When Mg15PbGe8 in I-4m2 is calculated with LAK, the density of states within about 0.4 eV of the Fermi level is 0.244 states/eV per atom.
When C_{N} in V3Ga2N in P4_132 (25% C) is calculated with HSE06, the density of states within about 0.4 eV of the Fermi level is 0.377 states/eV per atom.
Experimentally, V5S8 (C2/m) has an ordered moment of 1.5 μB (for V, neutron diffraction). When V5S8 in C2/m is calculated with OFR2, the density of states within about 0.4 eV of the Fermi level is 0.602 states/eV per atom, the spin polarisation near the Fermi level is 16.57 % and the largest spin moment on one atom is 1.761 μB.
We ran PBEsol on Ge_{Si} (next to 5 Si, 4 V and 1 W) in TaV2W2Si10 in I4/mmm (5% Ge) and found that its density of states within about 0.4 eV of the Fermi level is 0.287 states/eV per atom.